When FeMg3O8Si2 [Pmc21] (+2% biaxial strain in the (001) plane) is calculated with PBEsol, the net magnetic moment μ is 0.29 Bohr magnetons per atom.

We ran PBE+D3(BJ) on Cr4SeTe3 [P4mm] (remark: not the ground state) and found that its net magnetic moment μ is 0.17 Bohr magnetons per atom.

When Na4BiVO6 [C2/c] is calculated with PBE+U, the net magnetic moment μ is 0.00 Bohr magnetons per atom.

When FeO8TlW2 [P2/c] is calculated with r²SCAN, the net magnetic moment μ is 0.00 Bohr magnetons per atom.

We ran PBE+U on CoF4Na2 [P21/c] and found that its net magnetic moment μ is 0.43 Bohr magnetons per atom.

We ran PBE+U on FeGe2Ni3O8 [P21/c] and found that its net magnetic moment μ is 0.00 Bohr magnetons per atom.

We ran LDA on Se4SnV [P2/m] (-4.5% uniaxial strain along [010], other dimensions held) and found that its net magnetic moment μ is 0.00 Bohr magnetons per atom.

We ran r2SCAN+rVV10 on HfZr2VO8 [Amm2] and found that its net magnetic moment μ is 0.08 Bohr magnetons per atom.

We ran LAK on Mn6TaPtN2 [P4/mmm] and found that its net magnetic moment μ is 1.79 Bohr magnetons per atom.

When HfO8TiV2 [Pm] (at 8 GPa) is calculated with r²SCAN, the net magnetic moment μ is 0.17 Bohr magnetons per atom.

We ran r²SCAN on AgRu3 [Pm-3m] (on the lattice of Ru3Rh) and found that its net magnetic moment μ is 0.75 Bohr magnetons per atom.

When CrO4Re [Immm] (+2.25% uniaxial strain along [001], other dimensions held) is calculated with PBE, the net magnetic moment μ is 0.00 Bohr magnetons per atom.

We ran PBEsol on La2NiO4 [Fmmm] (+2.25% shear strain between [001] and [110]) and found that its net magnetic moment μ is 0.00 Bohr magnetons per atom.

We ran LAK on Na2NiO2 [I4/mmm] (remark: not the ground state) and found that its net magnetic moment μ is 0.40 Bohr magnetons per atom.

When fcc iron is calculated with LDA (remark: not the ground state), the net magnetic moment μ is 0.00 Bohr magnetons per atom. In experiments on Fe (fcc, Fm-3m), the saturation moment per atom is 2.5 μB (film, metastable fcc, epitaxial, high-spin, lattice constant 3.65 A).

We ran optB88-vdW on CoFeNi [P3m1] and found that its net magnetic moment μ is 1.56 Bohr magnetons per atom. In the lab, Fe0.333Co0.333Ni0.333 (alloy, Fm-3m) shows a saturation moment per atom of 1.702 μB (5 K, SQUID magnetometry).

When a freestanding sheet of CrGeTe3 is calculated with r²SCAN, the net magnetic moment μ is 0.60 Bohr magnetons per atom.

We ran PBE on bunsenite (nickel monoxide) (-1.6% biaxial strain in the (110) plane) (remark: not the ground state) and found that its net magnetic moment μ is 0.87 Bohr magnetons per atom.

When ferrous sulfide (FeS) [F-43m] is calculated with PBEsol, the net magnetic moment μ is 0.23 Bohr magnetons per atom.

When Mn6Sn6Zr [P6/mmm] is calculated with r²SCAN, the net magnetic moment μ is 1.08 Bohr magnetons per atom.

We ran PBE+U on Ni4O7Rb2Zn2 [P42/mnm] and found that its net magnetic moment μ is 0.00 Bohr magnetons per atom.

We ran r²SCAN on MoS4V [P-6m2] (+1% biaxial strain in the (0001) plane, other dimensions held) and found that its net magnetic moment μ is 0.16 Bohr magnetons per atom.

When CoCu [P-6m2] (+2.25% biaxial strain in the (10-10) plane, other dimensions held) is calculated with LDA, the net magnetic moment μ is 0.75 Bohr magnetons per atom.

When CoFe [Imma] (+0.8% biaxial strain in the (001) plane) is calculated with PBEsol, the net magnetic moment μ is 2.17 Bohr magnetons per atom. When unstrained CoFe (Pm-3m) is measured, the saturation moment per atom is 2.4 μB (nearly complete atomic order).

When CoPb2S6W [Fm-3m] (at 8 GPa) is calculated with revTPSS, the net magnetic moment μ is 0.11 Bohr magnetons per atom.

We ran PBE on a freestanding sheet of O4TiV (+1.5% uniaxial strain in its plane, at right angles to a shortest lattice vector) and found that its net magnetic moment μ is 0.17 Bohr magnetons per atom.

When Cr2SeTe [Pmn21] (+2.4% uniaxial strain along [100]) is calculated with LDA, the net magnetic moment μ is 0.00 Bohr magnetons per atom.

When Ba2FeMoSe6 [I4/m] is calculated with HSE06 (remark: doubtful), the net magnetic moment μ is 0.20 Bohr magnetons per atom.

We ran rSCAN on Au2Ge2Nd [I4/mmm] (on the lattice of NdAu2Si2) and found that its net magnetic moment μ is 0.66 Bohr magnetons per atom.

We ran WC on La2O6RuV [P4/mmm] (at 7.5 GPa) (remark: doubtful) and found that its net magnetic moment μ is 0.11 Bohr magnetons per atom.

We ran WC on Co3Pd [R-3m] (-2.25% biaxial strain in the (0001) plane, other dimensions held) and found that its net magnetic moment μ is 1.33 Bohr magnetons per atom.

When Co [Im-3m] is calculated with BLYP, the net magnetic moment μ is 1.77 Bohr magnetons per atom. As measured, it has a saturation moment per atom of 1.41 μB (bcc).